[r2SCAN+rVV10] Br7ClNbSi [C2/m]: atomic volume = 34 Å³/atom
[DFT (PBE)] ClIn [Pnma]: atomic volume = 31 Å³/atom; vs measured: ClIn (P213): volume 29.56 Å³/atom (diffraction)